First-principles data

Experiment gives bulk C (diamond, Fd-3m) a band gap of 5.5 eV (bulk). When the (1 1 0) facet of cubic diamond (C) (6.3 Å thick hydrogen-passivated film) is calculated with HSE06@PBE, the computed energy gap is 3.0 eV.
When the (100) surface of CsAuO [Cmcm] (5.8 Å film) is calculated with r2SCAN, the computed energy gap is 1.9 eV.
When HfZrBr8 [P2] is calculated with rVV10, the computed energy gap is 2.7 eV.
We ran HSE06@PBE on K₂RbAu₃Sb₂ [R3m] and found that its computed energy gap is 1.5 eV.
Measurements on SrTiO3 (Pm-3m) find a band gap of 3.2 eV (298 K). When tausonite (SrTiO₃) is calculated with PBE, the computed energy gap is 1.8 eV.
We ran vdW-DF-C09 on the (11-20) facet of NaSnN [P6₃mc] (5.0 Å thick layer) and found that its computed energy gap is 0.8 eV.
When a free-standing 2D crystal of HfTiTe₂Se₂ is calculated with PBE, the computed energy gap is 0.0 eV.
We ran HSE06@PBE on Ga2Al3P2As3 [Cm] and found that its computed energy gap is 2.1 eV.
We ran PBEsol on the (001) surface of Al4GeO8 [C2/m] (15.1 Å film) and found that its computed energy gap is 2.1 eV.
When AsTaO4 [Pnna] is calculated with HSE06, the computed energy gap is 4.2 eV.
When bulk AlN (2H, P63mc) is measured, the band gap is 6.2 eV (direct). We ran PBEsol on the (1 1 0) facet of AlN [Fm-3m] (17.2 Å thick layer) and found that its computed energy gap is 1.2 eV.
We ran PBE on the (1 1 0) facet of MoGeSi [I4mm] (9.2 Å thick layer) and found that its computed energy gap is 0.0 eV.
We ran PBEsol on ZnCuRh4O8 [F-43m] and found that its computed energy gap is 0.0 eV.
When the (11-20) facet of ordered LiCl₀.₇₅Br₀.₂₅ [R-3m] (9.3 Å thick layer) is calculated with HSE06, the computed energy gap is 5.7 eV.
When the (1 0 0) facet of Sc₂In₂AlN₅ [C2/m] (9.1 Å thick layer) is calculated with r2SCAN, the computed energy gap is 0.0 eV.
When a (11-20) film of ScAlN2 (about 8 Å thick ({110} on the underlying cubic axes), with In for the outermost Al) is calculated with HSE06, the computed energy gap is 1.2 eV.
When Na3HF2 [C2/m] is calculated with HSE06@PBE, the computed energy gap is 5.3 eV.
We ran PBEsol on the (11-20) facet of WSiC₂ [R3m] (6.2 Å thick layer) (remark: doubtful: the gap is so narrow that the bands may be crossed or inverted) and found that its computed energy gap is 0.1 eV.
In experiments on bulk RuGe (B20 cubic, P213), the band gap is 0.15 eV (ceramic, electrical resistivity). When the (110) surface of RuGe [Pm-3m] (12.7 Å film) is calculated with HSE06, the computed energy gap is 0.0 eV.
When a film, in (0001) orientation, of TaSi₂ (~9 Å thick, outermost Si replaced by Sn) is calculated with optB86b-vdW, the computed energy gap is 0.0 eV.
We ran PBEsol on the (100) surface of AgAl5 [C2/m] (14.1 Å film) and found that its computed energy gap is 0.0 eV.
When HfZrTiNi3Sn3 [Cm] is calculated with PBEsol, the computed energy gap is 0.4 eV.
When the (100) surface of BaCdAsF [P4/nmm] (6.6 Å film) is calculated with PBE0@PBE, the computed energy gap is 2.0 eV.
We ran HSE06 on the (0 0 1) facet of TiGe₂O₆ [C2/c] (5.2 Å thick layer) and found that its computed energy gap is 4.6 eV.
Experiment gives bulk BaZrS3 (orthorhombic perovskite, Pnma) a band gap of 1.96 eV (single crystal, 80 K, photoluminescence). When the (0 0 1) facet of GdFeO3-type BaZrS₃ (3.5 Å thick layer) is calculated with HSE06@PBE, the computed energy gap is 1.9 eV.
When PtPd₃Si₂Ge₂ [Cmc2₁] is calculated with LAK, the computed energy gap is 0.0 eV.
When the (010) surface of Ge3SSeTe [Cm] (10.0 Å film) is calculated with HSEsol, the computed energy gap is 1.1 eV.
We ran PBEsol on the (0 1 0) facet of Tl₃AsSe₂S [Cm] (9.6 Å thick layer) and found that its computed energy gap is 1.1 eV.
When a free-standing 2D crystal of CdMnCl₄ is calculated with HSE06, the computed energy gap is 4.4 eV.
When a free-standing 2D crystal of BP is calculated with HSE06@PBE, the computed energy gap is 1.4 eV.
Experiment gives bulk Si (Fd-3m) a band gap of 1.1 eV (bulk). We ran PBE on the (0 0 1) facet of diamond cubic Si (20.5 Å thick hydrogen-passivated film) and found that its computed energy gap is 0.9 eV.
We ran r2SCAN on the (010) surface of HfPt2Se5Te [Cm] (7.5 Å film) (remark: doubtful: the gap is so narrow that the bands may be crossed or inverted) and found that its computed energy gap is 0.1 eV.